Calculated properties

We ran non-SCC DFTB (tight binding) on cubic C (space group Ia$\bar{3}$) and found that its volume per atom is 6 A^3/atom. As measured, C (Fd-3m) has a volume of 5.67 Å³/atom (313 K, diffraction).
We ran PBE+D3(BJ) on monoclinic SnGeGaSb$_{3}$S$_{8}$ (space group Pm) and found that its mean first-shell distance at the S site is 2.930 Å.
When tetragonal KCdAs (space group P4/nmm) (same cell size and shape as KMnAs) is calculated with LDA (remark: doubtful: the gap is so narrow that the bands may be crossed or inverted), the computed band gap is 0.1 eV.
We ran PBE on rhombohedral Cr$_{3}$FeO$_{6}$ (space group R3) (ε$_{biax}$ = -2% in the (0001) plane) and found that its ⟨σ$_{∥}$⟩ (tension positive) is -5.498 GPa.
When Rb2ThF6 (space group #189) is calculated with PBEsol, the volume per atom is 17 A^3/atom. When it is measured, the volume is 17.29 Å³/atom (diffraction).
When trigonal ordered Ge$_{0.625}$Si$_{0.375}$ (space group P3m1) is calculated with PBEsol0, the computed minimum direct band gap is 1.613 eV.
When a free-standing 2D crystal of GeS is calculated with r²SCAN (remark: doubtful: it relaxed to a cell whose proportions differ from the given one's by over 8%), the ionization potential is 5.3 eV.
We ran PET-OMat-S (machine-learned potential) on monoclinic Ti$_{4}$Nb$_{4}$Si$_{5}$Ge$_{3}$ (space group Pm) (uniaxial [100] strain of -1.5%) and found that its volume per atom is 16 A^3/atom.